Calculated properties

Task: estimate the HSE06 result for the (110) surface of CuZnAs (F-43m) (4.1 Å film).
Answer: calculated direct band gap 0.939 eV

Q: What does HSE06 give for the Cd<sub>2</sub>Hg<sub>3</sub>S<sub>3</sub>Se<sub>2</sub> (010) surface (Imm2, orthorhombic) (film 4.2 angstroms in thickness)?
A: The calculated direct band gap is 2.172 eV.

Q: What does HISS give for the (010) surface of NaAuSe2 (P21/c) (4.2 Å film)?
A: The calculated direct band gap is 2.538 eV.

Task: estimate the PBEsol result for the CsBeF<sub>3</sub> (001) surface (P2<sub>1</sub>2<sub>1</sub>2<sub>1</sub>, orthorhombic) (film 19.4 angstroms in thickness).
Answer: calculated direct band gap 6.566 eV

Q: What does HSE06 give for MgAg<sub>2</sub>GeSe<sub>4</sub> (I-4, tetragonal)?
A: The calculated direct band gap is 1.470 eV and the m<sub>h</sub>* (harmonic average over directions) is 0.382 m₀.

Q: What does HSEsol give for the MgCd<sub>3</sub>SSe<sub>3</sub> (010) surface (Cm, monoclinic) (film 6.4 angstroms in thickness)?
A: The calculated direct band gap is 2.866 eV.

Q: What does HISS give for the (110) surface of SrWGaO5 (C2/c) (10.3 Å film) (remark: doubtful)?
A: The calculated direct band gap is 0.305 eV.

Task: estimate the HSE06 result for Zr<sub>2</sub>N<sub>2</sub>O (C2/m, monoclinic).
Answer: calculated direct band gap 3.163 eV

Q: What does HISS give for the MgGaNO (100) surface (Pca2<sub>1</sub>, orthorhombic) (film 5.6 angstroms in thickness)?
A: The calculated direct band gap is 3.645 eV.

Task: estimate the HISS result for KAuS<sub>3</sub> (C2/c, monoclinic).
Answer: calculated direct band gap 3.518 eV and m<sub>h</sub>* (harmonic average over directions) 1.439 m₀

Task: estimate the r2SCAN result for the Al<sub>2</sub>AsBi (110) surface (I-42d, tetragonal) (film 10.6 angstroms in thickness).
Answer: calculated direct band gap 1.232 eV

Q: What does LDA give for the HgAsP (11-20) surface (R3m, rhombohedral) (film 5.1 angstroms in thickness)?
A: The calculated direct band gap is 0.953 eV.

Q: What does PBEsol give for the MgSn<sub>4</sub>Te<sub>5</sub> (11-20) surface (R-3m, rhombohedral) (film 4.4 angstroms in thickness)?
A: The calculated direct band gap is 1.196 eV.

Task: estimate the rev-vdW-DF2 result for the TeSe<sub>5</sub> (100) surface (C2, monoclinic) (film 15.8 angstroms in thickness).
Answer: calculated direct band gap 0.585 eV

Q: What does HSE06 give for the Al<sub>2</sub>BPAs<sub>2</sub> (11-20) surface (P3m1, trigonal) (film 7.5 angstroms in thickness)?
A: The calculated direct band gap is 1.432 eV.

Q: What does HSE06 give for the Ga<sub>3</sub>NAsSb (010) surface (Cm, monoclinic) (film 3.8 angstroms in thickness)?
A: The calculated direct band gap is 2.519 eV.

Q: What does HSE12s give for BiInSe3 (Pnma)?
A: The calculated direct band gap is 2.131 eV.

Q: What does r2SCAN+D3(BJ)-ATM give for the TiSi<sub>3</sub>C<sub>4</sub> (010) surface (Cm, monoclinic) (film 7.8 angstroms in thickness)?
A: The calculated direct band gap is 1.318 eV.

Q: What does HSE06+D3(BJ) give for a sheet of Sn4GeSSe9 (Cm) (1 layer)?
A: The calculated direct band gap is 1.179 eV.

Task: estimate the HSE06 result for the (010) surface of Ba2Zn2PAsO (Cm) (4.0 Å film).
Answer: calculated direct band gap 1.354 eV

Q: What does HSE06 give for the ScInS<sub>2</sub> (11-20) surface (R-3m, rhombohedral) (film 3.7 angstroms in thickness)?
A: The calculated direct band gap is 2.938 eV.

Q: What does HSE12 give for the laurionite-type BaHOCl (010) surface (film 9.5 angstroms in thickness)?
A: The calculated direct band gap is 6.113 eV.

Q: What does rev-vdW-DF2 give for a two-dimensional crystal of 4H-lead iodide (3-layer slab)?
A: The calculated direct band gap is 2.281 eV.
Experiment gives PbI2 (P63mc) an optical gap of 2.58 eV (nanostructure, 3 layers, 3 nm, 4 K, exciton photoluminescence peak wavelength).

Q: What does PBEsol give for CsBeBr<sub>3</sub> (Cmc2<sub>1</sub>, orthorhombic)?
A: The calculated direct band gap is 4.692 eV.

Task: estimate the sX-LDA result for the (11-20) surface of SrTe (P63/mmc) (11.5 Å film).
Answer: calculated direct band gap 2.119 eV
When bulk SrTe (Fm-3m) is measured, the smallest direct gap is 3.6 eV (optical spectroscopy).

Task: estimate the r2SCAN result for BaCdOPo (P63mc).
Answer: calculated direct band gap 1.214 eV

Task: estimate the r2SCAN result for the Tl<sub>2</sub>Cu<sub>2</sub>ZrS<sub>4</sub> (010) surface (C2/m, monoclinic) (film 3.7 angstroms in thickness).
Answer: calculated direct band gap 1.109 eV

Q: What does optB88-vdW give for diamond (carbon)?
A: The calculated direct band gap is 5.696 eV.
Measurements on it find a smallest direct gap of 7.12 eV (diamond, single crystal, 133 K, reflectance).

Task: estimate the optB88-vdW result for a two-dimensional crystal of HfPt<sub>4</sub>S<sub>4</sub>Se<sub>6</sub> (C2/m, monoclinic) (2-layer slab).
Answer: calculated direct band gap 0.867 eV

Q: What does r2SCAN give for the tetragonal perovskite cesium strontium chloride (100) surface (film 11.6 angstroms in thickness)?
A: The calculated direct band gap is 5.417 eV.

Q: What does HSE06 give for the Hf<sub>2</sub>N<sub>2</sub>Se (010) surface (Immm, orthorhombic) (film 12.3 angstroms in thickness)?
A: The calculated direct band gap is 3.321 eV.

Task: estimate the PBE0@PBE result for the lithium metasilicate (110) surface (Cmc2<sub>1</sub>, orthorhombic) (film 4.7 angstroms in thickness).
Answer: calculated direct band gap 6.178 eV